Calculated properties

HSE06 run on FeF2 (P42/mnm) finished: theoretical band gap = 3.69 eV
PBE run on HfZrGe₂O₈ (I4̄m2) finished: hole mass (harmonic mean over directions) = 2.397 m_e
HSE06@PBE run on ordered Ga₀.₅Al₀.₅N (P3m1) finished: theoretical band gap = 4.40 eV
PBE run on WMoO6 (P4cc), +1% biaxial strain in the (001) plane, other dimensions held (remark: doubtful: the result may have an error that comes from the set-up or the analysis) finished: mean electron mass = 0.23 electron masses
PBE run on indium antimonide (Pmmn), under uniaxial strain of -1.5% in the [100] direction finished: volume = 28.2 Å³ per atom [experimental value: unstrained InSb (F-43m): volume 33.98 Å³/atom (diffraction)]
PBE+U run on GeTi₂O₆ (C222) (remark: doubtful) finished: hole mass (harmonic mean over directions) = 2.362 m_e
PBEsol+U run on Pb2HfTiO6 (Imm2) finished: hole mass (harmonic mean over directions) = 0.498 m_e
GW (G₀W₀@PBE) run on rubidium chloride (Fm3̄m), in the KCl lattice finished: theoretical band gap = 8.27 eV [experimental value: unstrained RbCl (NaCl type, Fm-3m): band gap 8.2 eV]
PET-OMat-S (machine-learned potential) run on Cu₂HgGeTe₄ (I4̄2m), at 4 gigapascals finished: volume = 27.5 Å³ per atom
PBEsol run on lanthanum iron aluminum oxide (La₂FeAlO₆) (P4/mmm), at 5 gigapascals finished: density of states within about 0.2 eV of the Fermi level = 0.249 states/eV per atom, spin polarisation near the Fermi level = -57.73 %
PET-OMat-S (machine-learned potential) run on AlB2-type WB2 (P6/mmm) finished: volume = 8.9 Å³ per atom [experimental value: volume 8.03 Å³/atom (diffraction)]
MS2 run on indium gallium aluminum selenide (InGaAl₂Se₆) (Cm) (remark: doubtful) finished: hole mass (harmonic mean over directions) = 0.709 m_e
PBE run on tantalum niobium oxide (TaNbO₅) (I4mm), at 2 gigapascals finished: volume = 18.9 Å³ per atom
PBEsol run on thallium lanthanum molybdenum oxide (TlLaMoO₅) (P4/nmm), at 3 gigapascals finished: lattice constant a = 5.735 Å, lattice constant c = 7.718 Å, density = 6.793 g/cm³, mean distance to the nearest neighbour = 2.045 Å, mean distance from the Tl site to its 4 nearest neighbours = 2.873 Å
PBE run on ordered Si₀.₃₇₅Ge₀.₆₂₅ (P4̄3m), (001) biaxial strain, ε = +0.5% finished: density = 4.095 g/cm³, mean distance to the nearest neighbour = 2.446 Å, shortest distance from Si to its first shell of neighbours = 2.441 Å, longest distance from Si to its first shell of neighbours = 2.442 Å, strain normal to the (001) plane = -0.373 %
PET-OMat-S (machine-learned potential) run on B2 VRu (Pm3̄m) finished: bulk modulus = 227 GPa